digenite (Cu9S5): calculated and measured properties

Volume: calculated: PBEsol 14.27 Å³/atom; r2SCAN 14.71 Å³/atom; r2SCAN+rVV10 14.5 Å³/atom | lab: 15.33 Å³/atom (diffraction)